First-principles data

compound, symmetry, system, theory, remark, computed bandgap energy [eV], measured
intermetallic Cs3MgInSn3, P2_12_12_1, -, HSEsol, -, 1.3, -
MnSiN2, I-42d, -, HSE06, -, 3.4, "MnSiN2 (Pna21): band gap = 3.5 eV (powder, diffuse reflectance)"
ZnPrBaSbO6, R3, -, HSE06, 4f levels left out, 4.0, -
Cu3MoO6, P-1, -, r²SCAN, -, 0.2, -
Bi2CoO5, P1, -, r2SCAN+U+rVV10, -, 0.9, -
sodium lithium silver chloride Na2Li2AgCl5, Immm, -, r²SCAN, -, 3.3, -
ordered Ba0.5Sr1.5TiTcO6, P4/mmm, -, HSE06, -, 2.5, -
Ca2SnTcO6, P21/c, -, HSE06, -, 2.7, -
niobium silicide Nb4Si, R-3c, nonmagnetic calculation, r²SCAN, -, 0.0, -
V2NiCuSi2, Pmc21, -, r²SCAN, -, 0.0, -
MgSiO3, Pnma, -, DD-r2SCANH, -, 8.9, "MgSiO3 (enstatite, Pbca): band gap = 8.8 eV (300 K, normal-incidence specular reflectance)"
Al2MoTe4, R-3, -, r2SCAN+rVV10, -, 0.8, -